First-principles data

TiH2Se3 (P21) by r2SCAN+D4 => D_calc 3.54 g cm⁻³, energy relative to competing phases 51 meV/atom, electronic DOS g(EF) 0.07 per eV per atom
CuAlSi2As4 (I-42m) by HSE => mean atomic volume 21.1 Å^3/atom
Pb3Zn17S17 (P3m1), wavelength: 555, thickness: 200 by r2SCAN, from the optical spectrum => plasma frequency ωp of the free electrons 2.16 eV
BeB2C2 (P63/mmc) by r²SCAN => D_calc 2.33 g cm⁻³, energy relative to competing phases 27 meV/atom, cohesive energy Ec 6.41 eV/atom
Mg2CdZn3 (P63/mmc) by r²SCAN => mean atomic volume 17.5 Å^3/atom
TlPb2Te2Br (I4/mmm) by r²SCAN => D_calc 7.35 g cm⁻³, energy relative to competing phases 18 meV/atom, cohesive energy Ec 2.91 eV/atom
CsCl3 (Pnma) by r2SCAN+rVV10 => D_calc 3.04 g cm⁻³, energy relative to competing phases -21 meV/atom, cohesive energy Ec 2.51 eV/atom
Li5AlSe (P4/mmm) by r²SCAN => formation energy per atom -0.61 eV/atom
NbTc (Fd-3m) by r²SCAN => mean atomic volume 15.9 Å^3/atom
SrTa2S4 (Pmm2) by r²SCAN => formation energy per atom -1.56 eV/atom
magnesium thioaluminate (MgAl2S4) (R-3m) by r²SCAN => mean atomic volume 21.1 Å^3/atom [experiment: MgAl2S4 (Pnma): volume 19.10 Å³/atom (diffraction)]
SrPd2Al2 (I4/mmm) by GGA-PBEsol => magnetic moment per atom 0.00 μB per atom
KBe2P2 (I4/mmm) by GGA-PBEsol => electrical resistivity due to phonon scattering at 300 K along the least resistive direction 21.46 μΩ-cm, maximum-to-minimum directional resistivity ratio 311.30, phonon contribution to the electrical resistivity at 77 K (Ziman formula) 5.14 μΩ-cm, temperature coefficient of resistivity (TCR) due to electron-phonon scattering at 300 K 0.39 % per K, Drude relaxation time at 300 K 7.1 fs, unscreened plasma energy ħω_p calculated with the PBEsol functional 4.62 eV
LiGa(CN2)2 (C222) by r²SCAN (remark: without LO-TO splitting) => highest phonon wavenumber at q = 0 (without LO–TO splitting) 2132 cm⁻¹
Rb2SbP (P212121) by r2SCAN+rVV10 => mean atomic volume 35.7 Å^3/atom
CuBO2 (I-42d) by r²SCAN => electron DOS mass 0.54 m0, smallest principal value of the conduction-band effective mass tensor 0.50 m0, maximum directional electron effective mass 0.63 m0, energy separation to the next conduction band at the CBM 3.28 eV, DOS effective mass md* for holes 22.29 m0, hole effective mass in the lightest direction 6.58 m0
Na2PtBr4 (P4/mmm) by rev-vdW-DF2 => formation energy per atom -0.96 eV/atom
calcium hexafluorotitanate (CaTiF6) (R-3) by HSE => computed electronic band gap 7.25 eV
NaAgI2 (Pmn21) by r²SCAN => high-frequency dielectric constant 3.39, minimum optical phonon frequency at q = 0 16 cm⁻¹, highest Γ-point phonon frequency including LO–TO splitting 182 cm⁻¹, mean wavenumber of the polar vibrational modes 91 cm⁻¹
LuCrSeS (Cm) by r²SCAN => D_calc 6.09 g cm⁻³, energy relative to competing phases 179 meV/atom, cohesive energy Ec 4.73 eV/atom
Cs2PtH6 (Fm-3m) by the Bethe-Salpeter equation (on r2SCAN's bands) => S1 exciton binding energy (BSE) 1.302 eV, splitting between the lowest singlet and the lowest bright exciton 406 meV, first bright exciton's total oscillator strength 4.81 per nm³, singlet–triplet exchange splitting of the lowest exciton 690.6 meV
hafnium tritelluride (HfTe3) (Pmmn) by rev-vdW-DF2 => D_calc 7.99 g cm⁻³, energy relative to competing phases -5 meV/atom, electronic DOS g(EF) 0.32 per eV per atom
NaPa3O8 (I4/mmm) by r2SCAN+rVV10 => mean atomic volume 12.7 Å^3/atom
Mn2BiSb (P-6m2) by GGA-PBEsol => electrical resistivity due to phonon scattering at 300 K along the least resistive direction 15.84 μΩ-cm, mean current spin polarization ⟨P⟩ (e-ph scattering only) 63 %, absolute value of the average spin polarisation of the phonon-limited current 63 %, max. current spin polarization P_max over all directions (e–ph scattering only) 84 %